Computed values

According to DFT-HSE06, the (111) surface plane of Tl<sub>2</sub>ReCl<sub>6</sub> [Fm-3m, no. 225] (d<sub>slab</sub> = 16.9 Å) (remark: not the ground state) has a largest spin moment on one atom of 2.101 μB. At the DFT-HSE06 level, a vanadium-for-Sr substitution in tetragonal strontium titanium oxide [I4/mcm, no. 140] (on 1 of 8 sublattice sites) (remark: doubtful: differences from other cells or methods may come from unequal k-meshes, smearings or other settings) shows a largest spin moment on one atom of 2.519 μB. At the DFT (LDA) level, K2MnI6 [Fm-3m] shows a largest spin moment on one atom of 3.359 μB. According to DFT-PBEsol, UNI [P4/nmm, no. 129] has a largest spin moment on one atom of 1.923 μB. According to HISS, the (110) surface of TiTa2Se4 [C2/m] (13.1 Å film) has a largest spin moment on one atom of 1.543 μB. At the r2SCAN+D3(BJ) level, SrVO<sub>3</sub> [P2<sub>1</sub>/m, no. 11] shows a largest spin moment on one atom of 0.807 μB. According to optPBE-vdW, the (100) surface plane of Mg<sub>2</sub>MnSe<sub>3</sub> [Imm2, no. 44] (d<sub>slab</sub> = 8.4 Å) (remark: not the ground state) has a largest spin moment on one atom of 4.295 μB. Experimentally, NiC2N2S2 (C2/m) has an ordered moment of 1.75 μB (for Ni, 1.5 K, neutron powder diffraction). At the LDA+U level, NiC<sub>2</sub>N<sub>2</sub>S<sub>2</sub> [C2/m, no. 12] shows a largest spin moment on one atom of 1.437 μB. At the HLE16 level, the (11-20) surface plane of BaFeTeO<sub>6</sub> [P312, no. 149] (d<sub>slab</sub> = 10.2 Å) shows a largest spin moment on one atom of 3.505 μB. According to rMS-RPBEl, MnZnCr4S8 [F-43m] has a largest spin moment on one atom of 4.232 μB. At the r2SCAN+D4 level, a V<sub>In</sub><sup>0</sup> center (site 1 of 2) in ordered In<sub>0.5</sub>Ga<sub>0.5</sub>S<sub>0.75</sub>Te<sub>0.25</sub> [P3m1, no. 156] (supercell of 32 atoms) shows a largest spin moment on one atom of 0.100 μB. At the DFT-r2SCAN level, SrMn<sub>2</sub>F<sub>6</sub> [P-31m, no. 162] shows a largest spin moment on one atom of 4.432 μB. At the CAM-B3LYP level, a W<sub>Hf</sub> center in hafnium pentatelluride (HfTe<sub>5</sub>) [Cmcm, no. 63] (on 1 of 6 sublattice sites) shows a largest spin moment on one atom of 0.100 μB. According to DFT-HSE06, the (001) surface plane of perovskite GdVO<sub>3</sub> (d<sub>slab</sub> = 5.3 Å) (remark: not the ground state) has a largest spin moment on one atom of 6.951 μB. According to DFT-r2SCAN, HfRuCo<sub>2</sub>B [P2/m, no. 10] has a largest spin moment on one atom of 0.687 μB. At the DFT-HSE06 level, the (11-20) surface plane of AgCuF<sub>6</sub> [R-3, no. 148] (d<sub>slab</sub> = 13.1 Å) shows a largest spin moment on one atom of 1.250 μB.